## SiGe [P-3m1]
HSE06 results
calculated minimum direct band gap: 0.810 eV

## CsRbLi₄Br₆ [C2/m]
DD-RSH-CAM results
calculated minimum direct band gap: 7.211 eV

## aluminum oxide [P6₃/mmc], in the Ga₂O₃ lattice
HSE06 results
calculated minimum direct band gap: 5.035 eV
measured: unstrained Al2O3 (R-3c): band gap = 8.8 eV

## CN₂OS₂ [P2₁2₁2₁], at a pressure of 2 GPa
GW (G₀W₀@PBEsol) results
calculated minimum direct band gap: 4.395 eV